Task: estimate the r2SCAN meta-GGA result for a nanosheet of Br6FeV.
Answer: net magnetic moment 0.38 μB/atom

Q: What does DFT (PBEsol) give for Mn3NZn [Pm-3m] ((001) biaxial strain, ε = -2%)?
A: The net magnetic moment is 0.74 μB/atom.

Q: What does optB88-vdW give for S4SnV [P-3m1] (+1% [1-100] uniaxial strain)?
A: The net magnetic moment is 0.17 μB/atom.

Q: What does HSE06 hybrid DFT give for VSe2 [P-3m1] (remark: not the ground state; doubtful)?
A: The net magnetic moment is 0.37 μB/atom.

Task: estimate the DFT (PBEsol) result for cubic Laves phase Fe2Zr.
Answer: net magnetic moment 0.98 μB/atom
Experiment gives Fe2Zr (Fd-3m) a saturation moment per atom of 1.04 μB (cubic Laves, polycrystal, 4.2 K, saturation magnetization).

Task: estimate the DFT (PBE) result for Hf2NbTiO8 [P-4m2].
Answer: net magnetic moment 0.03 μB/atom

Task: estimate the DFT (PBE) result for FePt2Ni9 [P4/mmm] (-1% uniaxial strain along [001]).
Answer: net magnetic moment 0.79 μB/atom

Q: What does r2SCAN meta-GGA give for BaNi2Hf2O8 [R-3]?
A: The net magnetic moment is 0.00 μB/atom.

Q: What does LAK give for BaCrSb2 [I4/mmm] (under 6 GPa pressure)?
A: The net magnetic moment is 0.00 μB/atom.

Q: What does DFT (PBE) give for Co5InSr [R-3m]?
A: The net magnetic moment is 1.03 μB/atom.

Task: estimate the r2SCAN meta-GGA result for CrO8ScV2 [C2/m].
Answer: net magnetic moment 0.25 μB/atom

Task: estimate the DFT-LDA result for NaEuGa6 [P4/mmm].
Answer: net magnetic moment 0.85 μB/atom

Task: estimate the DFT (PBE) result for AlCuNi3 [P2_13].
Answer: net magnetic moment 0.00 μB/atom

Q: What does DFT (PBEsol) give for FeO2SiSr [P4/mmm]?
A: The net magnetic moment is 0.49 μB/atom.

Task: estimate the DFT-LDA result for D022 VPd3 [I4/mmm] (on the lattice of TaPd3).
Answer: net magnetic moment 0.15 μB/atom

Task: estimate the DFT (PBE) result for Mn2NiS2Se [P3m1] (remark: doubtful).
Answer: net magnetic moment 1.24 μB/atom

Q: What does DFT (PBEsol) give for Co2NiRh [P3m1] (cell parameters taken from RuRhCo2)?
A: The net magnetic moment is 1.18 μB/atom.

Q: What does SCAN give for calcite-type vanadium borate [R-3c]?
A: The net magnetic moment is 0.40 μB/atom.
Experiment gives it a saturation moment per atom of 0.362 μB (single crystal, static magnetisation).

Q: What does DFT (PBE) give for BiCaFeO6Pb [F-43m]?
A: The net magnetic moment is 0.29 μB/atom.

Task: estimate the DFT (PBE) result for FeNi6Pt [Cmcm] ((010) biaxial strain, ε = +0.75%).
Answer: net magnetic moment 0.89 μB/atom

Q: What does DFT (PBEsol) give for Fe2RbSe3 [Cmcm] (cell parameters taken from CsFe2Se3)?
A: The net magnetic moment is 0.97 μB/atom.

Task: estimate the DFT (PBE) result for Co4Fe7Ni3 [P4/mmm].
Answer: net magnetic moment 1.99 μB/atom

Q: What does revTPSS give for BiO6Pb2V [P4/mmm] (remark: not the ground state)?
A: The net magnetic moment is 0.10 μB/atom.

Task: estimate the DFT (PBE) result for NiAs-type chromium antimonide (under uniaxial strain of +2% in the [11-20] direction, other dimensions fixed).
Answer: net magnetic moment 1.44 μB/atom